First-principles data

Task: estimate the MS1 result for Pb2OFI [Cmme].
Answer: formation energy -1.39 eV per atom

Q: What does r²SCAN give for the Zr-Ti-Zn compound ZrTiZn4 [F-43m] ((001) in-plane biaxial strain of +2.25%, no out-of-plane cell relaxation)?
A: The density of states within about 0.2 eV of the Fermi level is 0.389 states/eV per atom, the spin polarisation near the Fermi level is 10.41 %, the largest spin moment on one atom is 1.543 μB, the energy relative to the unstrained cell is 12.85 meV/atom and the mean in-plane stress, positive in tension is 5.519 GPa.

Q: What does LDA give for strontium tin oxide (Sr3SnO4) [Amm2]?
A: The mean electron effective mass is 0.87 electron masses.

In experiments on CaZnSn (P63mc), the volume is 23.86 Å³/atom (diffraction).
Q: What does OFR2 give for the Ca-Zn-Sn compound CaZnSn [P63mc]?
A: The volume is 22.9 Å³ per atom.

Task: estimate the GFN1-xTB (tight binding) result for TiSi4C5 [I-4m2].
Answer: elastic Debye temperature 791.6 K

Q: What does r2SCAN+D3(BJ)-ATM give for Hg2SbI2 [P-1]?
A: The hole mass (harmonic mean over directions) is 0.697 m_e.

Task: estimate the GGA-PBEsol result for palladium gold germanide (Pd4Au4Ge) [I4/mmm].
Answer: formation energy -0.14 eV per atom

Task: estimate the optB88-vdW result for cesium lithium antimonide (Cs2LiSb) [F-43m].
Answer: calculated band gap 1.00 eV

Task: estimate the PET-OMAD-S (machine-learned potential) result for Cd4S3Te [P3m1].
Answer: elastic constant C44 13.43 GPa, Poisson's ratio (Hill average) 0.367, longitudinal speed of sound in a polycrystal 3.759 km/s, transverse speed of sound in a polycrystal 1.722 km/s and elastic Debye temperature 192.9 K

Task: estimate the SG4 result for BaAu2Cu3 [P6/mmm].
Answer: density of states within about 0.2 eV of the Fermi level 0.410 states/eV per atom

Task: estimate the GGA-PBEsol result for cubic RuSrO3 (remark: doubtful).
Answer: highest zone-centre vibration of the computed cell 727.3 cm⁻¹

Task: estimate the HISS result for Al2PAs [P3m1] (same cell size and shape as Ga2PAs).
Answer: calculated smallest direct gap 3.185 eV